Crystal  Symmetry  Case  expt.  Method  Remark  Result
(112̄0) hexagonal AgAuBi₂Sr₂ surface  P6̄m2  4.9 Å thick  -  PBE+D3(BJ)  -  electron affinity χ 3.2 eV
orthorhombic BaZnF₄ (barium zinc fluoride)  Cmc2₁  (110) facet, 8.0 Å thick  -  RPBE  -  calculated band gap 5.3 eV
(010) orthorhombic ordered Zr₀.₅Ti₀.₅Ge surface  Amm2  7.7 Å thick  -  r²SCAN  doubtful: it includes the strain energy of another functional's geometry  surface formation energy 1.6 J/m²
orthorhombic Ge₂PtZr  Pmn2₁  -  -  PET-OMat-S (machine-learned potential)  -  lowest zone-centre optic mode frequency (negative when imaginary) 58.18 cm^-1
monoclinic Ge₂PdPt₃Si₂  Pm  -  -  MACE-MPA-0 (machine-learned potential)  -  formation energy -0.6 eV per atom
stishovite (SiO2)  P42/mnm  (001) surface, 5.4 Å film  SiO2 (amorphous): electron affinity 0.9 eV (298 K)  revPBE  -  electron affinity χ 3.5 eV
(001) tetragonal As₂Cu₃Pd surface  P4̄m2  17.7 Å thick  -  LDA  -  N(E) within ~0.2 eV of EF 0.432 states/eV per atom
rutile magnesium difluoride  P4₂/mnm  neutral F self-interstitial, supercell of 24 atoms  -  LDA  -  net μ_spin per cell 1 μ_B; maximum local spin moment 0.411 μ_B
cubic Cr (elemental chromium)  Im3̄m  neutral interstitial H, supercell of 32 atoms  -  TPSS  -  N(E) within ~0.4 eV of EF 0.786 states/eV per atom
orthorhombic GeN₄Si₂  Imma  -  -  PBEsol  -  average distance between Si and its 4 nearest neighbours 1.850 Å
cubic ordered Zn₀.₂₅Cd₀.₇₅O  P4̄3m  -  -  r²SCAN  -  polycrystalline shear modulus in the Voigt-Reuss-Hill approximation 20.24 GPa; E_Hill 57.43 GPa; mixing enthalpy with respect to F4̄3m ZnO and F4̄3m CdO 12.76 meV/atom; Hill-averaged Poisson ratio 0.418; speed of sound (longitudinal, polycrystalline) 4.731 km/s; transverse elastic wave velocity in the polycrystal 1.772 km/s
(010) orthorhombic GeMoSi surface  Fdd2  6.6 Å thick  -  LDA  -  N(E) within ~0.2 eV of EF 0.676 states/eV per atom
hexagonal CdS (cadmium monosulfide)  P6₃/mmc  (101̄0) facet, 9.9 Å thick  CdS (P63mc): ionisation energy 7.26 eV (photoemission)  PBE  -  ionization potential 5.7 eV
(112̄0) trigonal AsCd₂Cl surface  P3m1  9.0 Å thick  -  LDA  doubtful: it includes the strain energy of another functional's geometry  surface formation energy 0.2 J/m²
rhombohedral GeSb₂Te₄ (GST-124)  R3m  atomically thin sheet, 1-layer  -  rVV10  doubtful  electron affinity χ 4.3 eV
orthorhombic MoSi₄Ti₂W  Pmm2  Sc substituting for Ti (next to 4 Mo, 6 Si and 2 Ti), 1 of 8 replaced  -  PBEsol  -  N(E) within ~0.4 eV of EF 0.472 states/eV per atom
(010) orthorhombic IrO₄W surface  Cmmm  10.0 Å thick  -  PBEsol  -  surface formation energy 1.1 J/m²
RbC8  P6/mmm  (10-10) surface, 8.5 Å film  -  PW91  -  work function φ 2.5 eV
MnFe  Pm-3m  -  -  r²SCAN  doubtful: the average over energy may be far from the value at the Fermi level itself, and can even change the other way  N(E) within ~0.4 eV of EF 1.001 states/eV per atom
cubic Li₃As (trilithium arsenide)  Pm3̄m  (111) facet, 6.8 Å thick  -  r²SCAN  doubtful: it includes the strain energy of another functional's geometry  surface formation energy 0.4 J/m²
(100) orthorhombic Ag₂CuSn surface  Pmmn  7.1 Å thick  -  RPBE  -  work function φ 4.1 eV
Co (cobalt metal)  -  film with its surfaces parallel to the (0001) planes, roughly 8 Å in thickness, outermost Co sites occupied by Cu  -  PBEsol  -  N(E) within ~0.2 eV of EF 0.552 states/eV per atom; spin polarisation in the vicinity of the Fermi level -35.40 %; maximum local spin moment 1.556 μ_B
orthorhombic GeO₈Si₂Sn  Immm  -  -  MACE-MPA-0 (machine-learned potential)  -  polycrystalline shear modulus in the Voigt-Reuss-Hill approximation 138.5 GPa; E_Hill 346.8 GPa; frequency of the highest optical mode at Γ in the computed cell 873.6 cm^-1; mixing enthalpy with respect to Immm GeSi₃O₈ and Immm GeSn₃O₈ 77.28 meV/atom; Hill-averaged Poisson ratio 0.252; speed of sound (longitudinal, polycrystalline) 8.768 km/s
rhombohedral Co₁₂FeIr  R3̄  -  -  WC  -  N(E) within ~0.4 eV of EF 1.260 states/eV per atom; spin polarisation in the vicinity of the Fermi level -37.60 %; maximum local spin moment 2.590 μ_B